First-principles data

## VMoS4, 2D slab, +1.6% in-plane uniaxial strain perpendicular to the shortest lattice vector, other dimensions fixed
PBEsol results
WF: 6.00 eV

## FeOCl (iron oxychloride) (P2/c)
SCAN results
electron band mass: 3.37 m₀

## Re2ZrHfSi2 (Pm)
optB86b-vdW results
ΔHf: -0.78 eV atom⁻¹

## beta′-ZnAg (Pm-3m)
PBE results
elastic modulus C44: 54.90 GPa
Poisson's ratio (Voigt–Reuss–Hill average): 0.386
experiment: C44 54.8 GPa (ultrasonic pulse-echo data of Matsuo 1980)

## GeSiN2O (Cm), ε_biax = -1.5% in the (100) plane
PBEsol results
remark: without LO-TO splitting
highest Γ-point phonon frequency: 974 cm-1

## CrAgNa2O3 (P-1)
PBE+U results
cell parameter a: 5.471 Å
cell length b: 5.676 Å
c-axis length: 6.385 Å

## Ga2InSb3 (P3m1)
PET-MAD-S 1.6 (machine-learned potential) results
GH: 24.95 GPa
E_VRH: 63.16 GPa
elastic modulus C11: 81.21 GPa
elastic modulus C12: 27.39 GPa
elastic modulus C13: 23.81 GPa
elastic modulus C33: 92.46 GPa

## NiIrAs (P4/nmm)
PBEsol results
remark: doubtful
N(E) within ~0.2 eV of EF: 0.138 states/eV per atom

## FeCaF4 (I4/mcm)
PBEsol results
largest single-site spin moment (m_max): 3.643 μB

## Sn2Si4C3Ge3 (Cm)
PET-OMat-S (machine-learned potential) results
ΔHf: 0.38 eV atom⁻¹

## CsH2PO3Te (Cm)
PBEsol results
calculated band gap Eg: 2.67 eV

## C15 Fe2Zr
PBE results
magnetization M: 0.98 μ_B/atom
experiment: saturation moment per atom 1.047 μB (4.2 K, saturation magnetization)

## Ti2ZrHfSi8 (Cm), ε_biax = +1% in the (001) plane
AM05 results
N(E) within ~0.4 eV of EF: 0.290 states/eV per atom

## MgBrI (P3m1), uniaxial strain ∥ [11-20]: -0.8%
PET-MAD-S 1.6+D3(BJ) (machine-learned potential) results
remark: without LO-TO splitting
highest Γ-point phonon frequency: 283 cm-1

## ordered In1.5Ga0.5O3 (R32)
PBE results
energy relative to the R3 ordering: 18.72 meV per atom

## VNb4TiN6 (Pmm2), at 8 GPa
BLYP results
N(E) within ~0.4 eV of EF: 0.533 states/eV per atom